When Pt is calculated with DFT (PBE), the DOS within ~0.2 eV of EF is 1.908 states/eV per atom, the average band velocity magnitude at EF is 4.034 10⁵ m/s, the GH is 53.15 GPa, the aggregate Young's modulus Y (VRH) is 148.7 GPa, the C11 is 301.4 GPa and the C12 is 218.3 GPa. Measurements on it find a shear modulus of 61 GPa (fcc), a Young's modulus of 170 GPa (fcc), a C11 of 358 GPa (extrapolated to 0 K) and a C12 of 250 GPa (single crystal). When Li4PdCdIn2 in R3m, no. 160 is calculated with LAK, the DOS within ~0.2 eV of EF is 0.322 states/eV per atom. When CoS in P63/mmc (at 7.5 GPa) is calculated with DFT (PBEsol), the DOS within ~0.2 eV of EF is 0.743 states/eV per atom and the average band velocity magnitude at EF is 3.300 10⁵ m/s. We ran DFT (PBE) on Cu in Cmcm, no. 63 and found that its DOS within ~0.2 eV of EF is 0.300 states/eV per atom and its average band velocity magnitude at EF is 10.11 10⁵ m/s. We ran WC on RuCoNi in P3m1 (+1% biaxial strain in the (0001) plane) and found that its DOS within ~0.2 eV of EF is 1.450 states/eV per atom, its average band velocity magnitude at EF is 2.963 10⁵ m/s, its spin polarisation near the Fermi level is -19.27 % and its largest on-site spin moment is 1.365 μ_B. We ran r2SCAN meta-GGA on Pd3Ge2 in P-6m2, no. 187 and found that its DOS within ~0.2 eV of EF is 0.466 states/eV per atom. When AuCu2SbO4 in P2/m, no. 10 is calculated with DFT-LDA, the DOS within ~0.2 eV of EF is 0.504 states/eV per atom. When V2WNb2C5 in R-3m, no. 166 is calculated with DFT (PBE), the DOS within ~0.2 eV of EF is 0.511 states/eV per atom. When Ti3Nb2Ru5 in P2/m, no. 10 (+1.6% uniaxial deformation along [100], cell otherwise fixed) is calculated with AM05, the DOS within ~0.2 eV of EF is 0.754 states/eV per atom. When NbTi in Pm-3m, no. 221 is calculated with rSCAN, the DOS within ~0.2 eV of EF is 1.955 states/eV per atom and the average band velocity magnitude at EF is 3.923 10⁵ m/s. We ran DFT (PBE) on MnP-type PtGe in Pnma, no. 62 and found that its DOS within ~0.2 eV of EF is 0.256 states/eV per atom. We ran DFT-LDA on Cd3In in Pm-3m, no. 221 and found that its DOS within ~0.2 eV of EF is 0.311 states/eV per atom, its average band velocity magnitude at EF is 14.07 10⁵ m/s, its GH is 5.51 GPa, its aggregate Young's modulus Y (VRH) is 16.05 GPa, its C11 is 95.92 GPa and its C12 is 46.86 GPa. We ran DFT (PBEsol) on WMoN2 in Imm2 (+0.5% uniaxial strain along [100]) (remark: doubtful: the average over energy may be far from the value at the Fermi level itself, and can even change the other way) and found that its DOS within ~0.2 eV of EF is 0.420 states/eV per atom. When HfTiN2 in P4/mmm, no. 123 is calculated with vdW-DF-cx, the DOS within ~0.2 eV of EF is 0.405 states/eV per atom and the average band velocity magnitude at EF is 7.419 10⁵ m/s. When fcc Ru is calculated with DFT-LDA, the DOS within ~0.2 eV of EF is 1.040 states/eV per atom, the average band velocity magnitude at EF is 7.067 10⁵ m/s, the GH is 215.1 GPa, the aggregate Young's modulus Y (VRH) is 539.3 GPa, the C11 is 551.8 GPa and the C12 is 271.2 GPa. Experimentally, Ru (hcp, P63/mmc) has a shear modulus of 173 GPa and a Young's modulus of 414 GPa (293 K, static). We ran DFT (PBEsol) on LiAg7 in Fm-3m, no. 225 (+1.5% [001]/[110] shear strain) (remark: doubtful: the k-mesh, or the interpolation on it, may be too coarse) and found that its DOS within ~0.2 eV of EF is 0.285 states/eV per atom.